zinc-blende AlAs [F-43m] (+3% shear strain between [001] and [110]) was studied in DFT-PBE, where its lowest zone-center optical phonon frequency (negative if imaginary) equals 341.7 1/cm and its relative permittivity ε$_{r}$ (electronic contribution, averaged over directions) equals 9.565. In experiments on unstrained AlAs (F-43m), the electronic permittivity is 8.16.
Within revPBE+D3(BJ), HP3-SiS$_{2}$ (remark: doubtful: it relaxed to a cell whose proportions differ from the given one's by over 8%) is found to have a lowest zone-center optical phonon frequency (negative if imaginary) of 142.8 1/cm.
SiO$_{2}$ [Ama2] (+2% isotropic strain within the (100) plane) was studied in DFT-PBEsol, where its lowest zone-center optical phonon frequency (negative if imaginary) equals 37.83 1/cm, its relative permittivity ε$_{r}$ (electronic contribution, averaged over directions) equals 2.163 and its directionally averaged long-wavelength refractive index equals 1.471. Experimentally, unstrained SiO2 (amorphous, fused quartz) has a refractive index of 1.46 (visible). Experimentally, unstrained SiO2 (α-quartz, P3121) has an electronic permittivity of 2.4.
PtNi$_{3}$Ge$_{2}$Si$_{2}$ [Pm] was studied in SevenNet-0 (machine-learned potential), where its lowest zone-center optical phonon frequency (negative if imaginary) equals 71.96 1/cm.
1T-RhTe$_{2}$ [P-3m1] (+1.2% isotropic strain within the (0001) plane) was studied in PET-MAD-S 1.6 (machine-learned potential), where its lowest zone-center optical phonon frequency (negative if imaginary) equals 102.7 1/cm.
BN [Fmm2] (uniaxial [010] strain of -3%, laterally clamped) was studied in DFT (LDA), where its lowest zone-center optical phonon frequency (negative if imaginary) equals 752.9 1/cm.
Within PET-OMat-S (machine-learned potential), ZnCdTe2 [P-4m2] (+3.6% biaxial strain in the (001) plane, other dimensions held) is found to have a lowest zone-center optical phonon frequency (negative if imaginary) of 47.03 1/cm.
BaPd$_{2}$ [Fd-3m] (in the CaPd$_{2}$ lattice) was studied in DFT (r2SCAN), where its lowest zone-center optical phonon frequency (negative if imaginary) equals 83.55 1/cm.
GaAl$_{2}$As$_{3}$ [P3m1] (in the GaAl$_{2}$P$_{3}$ lattice) was studied in DFT-PBEsol, where its lowest zone-center optical phonon frequency (negative if imaginary) equals 47.09 1/cm and its relative permittivity ε$_{r}$ (electronic contribution, averaged over directions) equals 9.950.
Within non-SCC DFTB (tight binding), 4H-SiC (+0.8% uniaxial strain parallel to [1-100]) is found to have a lowest zone-center optical phonon frequency (negative if imaginary) of 201.2 1/cm.
Within PET-OMat-S (machine-learned potential), AgCu$_{3}$Al [R3m] is found to have a lowest zone-center optical phonon frequency (negative if imaginary) of 57.37 1/cm.
Within DFT-PBEsol, gamma′-WCo$_{3}$ is found to have a lowest zone-center optical phonon frequency (negative if imaginary) of 160.0 1/cm.
Within DFT-PBEsol, In$_{3}$P$_{2}$As [Imm2] is found to have a lowest zone-center optical phonon frequency (negative if imaginary) of 55.06 1/cm.
Within DFT-PBEsol, MnP-type NiSi [Pnma] is found to have a lowest zone-center optical phonon frequency (negative if imaginary) of 156.1 1/cm.
ScGaAl$_{2}$O$_{6}$ [R3] was studied in DFT-PBE, where its lowest zone-center optical phonon frequency (negative if imaginary) equals 180.9 1/cm, its relative permittivity ε$_{r}$ (electronic contribution, averaged over directions) equals 4.005, its directionally averaged long-wavelength refractive index equals 2.001 and its double refraction (n$_{e}$ − n$_{o}$) equals -0.025.
NbPI [P-6m2] was studied in PBE+D3(BJ), where its lowest zone-center optical phonon frequency (negative if imaginary) equals 22.93 1/cm.